## orthorhombic BaCa2PtAu3 (Imm2)
anisotropic Eliashberg theory in PBEsol results
anisotropic Eliashberg T_c: 0.0 K

## trigonal Hf2CSb2 (P-3m1)
r2SCAN+rVV10 results
computed band gap E_g: 0.00 eV

## tetragonal AgAuGa2Te4 (I-4)
r2SCAN meta-GGA results
volume per atom: 30.3 Å³/atom

## LiPtSb (Pnma)
r2SCAN meta-GGA results
ρ: 9.61 g/cc
formation energy with respect to competing phases: 39 meV per atom
E_coh: 3.90 eV/atom
N(E_F): 0.30 per eV per atom

## K2MgF4 (I4/mmm)
HSE06 hybrid DFT results
computed smallest direct gap: 9.11 eV

## Ba2CaSb2 (P-3m1)
r2SCAN+rVV10 results
total (electronic + ionic) dielectric constant: 17.4

## tetragonal ThAu2Si2 (I4/mmm)
isotropic Eliashberg theory in PBEsol results
isotropic Eliashberg T_c: 0.3 K

## cubic ScRh2In (Fm-3m)
r2SCAN meta-GGA results
ρ: 9.30 g/cc
formation energy with respect to competing phases: -45 meV per atom
E_coh: 5.25 eV/atom
N(E_F): 0.16 per eV per atom

## cubic thallium pertechnetate (TlTcO4) (P213)
r2SCAN+rVV10 results
magnetization M: 0.00 μB/atom

## Cs2CuHCl6 (I4/mmm), gap: G0W0
the Bethe-Salpeter equation (on r2SCAN's bands) results
S_1 exciton binding energy (BSE): 1.411 eV
E(first bright exciton) − E(S_1): 787 meV
energy difference ΔE between the first non-dark singlet state and the lowest singlet state: 708 meV
exciton singlet–triplet splitting: 274.8 meV

## hexagonal Zr6TcAs2 (P-62m)
r2SCAN meta-GGA results
formation energy with respect to competing phases: 57 meV per atom
N(E_F): 0.94 per eV per atom

## ilmenite nickel titanate (R-3)
r2SCAN+U results
maximum local moment m_max: 1.69 μ_B
magnetic polarization J: 0.00 T
energetic preference for ferromagnetism over the lowest-lying alternative ordering: -2 meV per magnetic atom
expt.: ordered moment 2.25 μB (ilmenite, for Ni), saturation moment per atom 0.446 μB (in a saturating field, 1.5 K, pulsed-field magnetisation)

## rhombohedral KNaCeTeO6 (R3)
HSE06 hybrid DFT results
computed smallest direct gap: 3.97 eV

## orthorhombic MgTi5As2O16 (Cmmm)
r2SCAN with independent particles and HSE06's gap, where absorption reaches 1 per μm results
remark: 0.57 eV above the gap
photon energy at α = 1 × 10⁴ cm⁻¹: 3.85 eV

## rhombohedral cesium bromate (CsBrO3) (R3m)
HSE06, of the electrons alone, at long wavelengths results
optical anisotropy Δn: 0.112
optical refractive index: 1.581
expt.: refractive index 1.608 (hexagonal, at 589 nm, in the basal plane)

## orthorhombic KAuSe (Pmma)
r2SCAN+rVV10 results
heat of formation: -0.77 eV/atom

## AlB2-type LuB2 (P6/mmm)
r2SCAN meta-GGA results
r2SCAN resistivity of a square wire of width 8 nm at room temperature: 22.0 μΩ·cm

## MgNb2O4 (Pnnm), temperature: 300
r2SCAN meta-GGA results
largest principal value of the r2SCAN BTE lattice thermal conductivity tensor at room temperature: 44.68 W m-1 K-1
lattice thermal conductivity along the least conductive direction at room temperature (r2SCAN): 10.13 W m-1 K-1
κ_ph anisotropy (most conductive over least conductive direction) at room temperature in r2SCAN: 4.4
isotope-pure κ_ph at room temperature, averaged over directions (BTE, r2SCAN): 29.96 W m-1 K-1
average frequency-normalised phonon broadening at room temperature at the r2SCAN level: 0.6 %
r2SCAN BTE coherent share of κ_lat at room temperature: 1 %

## HfTaPt6 (Pmm2)
DFT (PBE) results
ρ: 19.58 g/cc
formation energy with respect to competing phases: 43 meV per atom
E_coh: 6.82 eV/atom
N(E_F): 0.54 per eV per atom

## trigonal Th3CO (P3m1)
r2SCAN meta-GGA results
heat of formation: -1.28 eV/atom

## defect chalcopyrite zinc gallium selenide
HSE06 hybrid DFT results
computed band gap E_g: 2.57 eV
expt.: band gap 2.2 eV (defect chalcopyrite, 298 K, approximate)

## NpTcB4 (Cmmm)
DFT-LDA results
TDDFT absorption depth at 30.4 nm: 17.7 nm
TDDFT absorption depth at 58.4 nm: 7.8 nm
R(30.4 nm) from TDDFT: 1.56 %
R(58.4 nm) from TDDFT: 18.9 %

## triclinic Cu2In3Si6As9 (P1), temperature: 300
self-consistent phonons (a learned potential corrected by r2SCAN, on DFT's structure as the potential relaxed it when warm) results
static ω_min in the supercell (SCPH, r2SCAN-corrected ML potential, T = 300 K): 37 1/cm
static frequency of the softest cell-doubling mode at room temperature (SCPH, r2SCAN-corrected potential): 38 1/cm
static frequency of the lowest Γ-point optical phonon at room temperature from SCPH with an r2SCAN-corrected potential: 56 1/cm
lowest optical phonon frequency at q = 0 in the static limit, if the mode is polar, at room temperature from SCPH with a machine-learned potential corrected to r2SCAN: 56 1/cm
SCPH anharmonicity parameter σ at room temperature with an interatomic potential corrected to the r2SCAN level: 0.19
SCPH volume V at room temperature with an interatomic potential corrected to the r2SCAN level: 22.78 Å³/atom

## cubic Mg2Sb (F-43m)
r2SCAN meta-GGA results
volume per atom: 26.1 Å³/atom